DFT results

GaV2N MAX phase by DFT-r2SCAN -> energy of formation -0.87 eV per atom
orthorhombic Sb7O6F9 in Aem2 by DFT-r2SCAN -> bulk modulus 20 GPa
trigonal CuNiSb2 (10-10) surface in P-3m1 by BEEF-vdW, on RPBE's structures -> adsorption energy of OH by BEEF-vdW 0.38 eV, adsorption energy of Cl by BEEF-vdW -0.40 eV, adsorption energy of Cl less that of OH by BEEF-vdW -0.78 eV
antiperovskite AlLa3C by r2SCAN+rVV10 -> net moment 0.00 μB per atom
kesterite ZnCu2GeS4 in I-4 by HSE06+D3 -> calculated least direct gap 2.16 eV, calculated band gap with spin-orbit coupling 2.16 eV, density 4.50 g/cm³, energy above competing phases -19 meV/atom [experiment: band gap 2.25 eV (single crystal, spectroscopic ellipsometry at room temperature), band gap 2.07 eV (300 K, optical transmission); ZnCu2GeS4 (orthorhombic, Pmn21): density 4.34 g/cm³]
triclinic FeCdMg14Si8O32 in P-1 by r2SCAN+U -> calculated band gap with spin-orbit coupling 3.43 eV
hexagonal BiSr3N in P63/mmc by DFT-r2SCAN -> energy of formation -1.05 eV per atom
Ti5Ga3 in I4/mcm by DFT-r2SCAN -> bulk modulus 124 GPa
monoclinic V5Te4 (20-1) surface in C2/m by RPBE (remark: on (20−1), next to V) -> barrier to splitting gaseous H2 in RPBE 1.594 eV, transition-state energy for splitting H2 in RPBE 1.59 eV, energy of H2's fragments side by side in RPBE 1.32 eV
cubic InSc16Ge7Se32 in P-43m by HSEsol -> net moment 0.00 μB per atom
tetragonal Mo8SnCa7O32 in I-4 by r2SCANh -> calculated band gap 3.14 eV
rhombohedral PtGe64 in R-3m, Na at an interstitial site (Na_i) by the study of a defect (r2SCAN, against HSE06's band edges) -> defect's formation energy in mid-gap, under the growth that favours it 1.21 eV, interstitial's formation energy in mid-gap, from its element 0.58 eV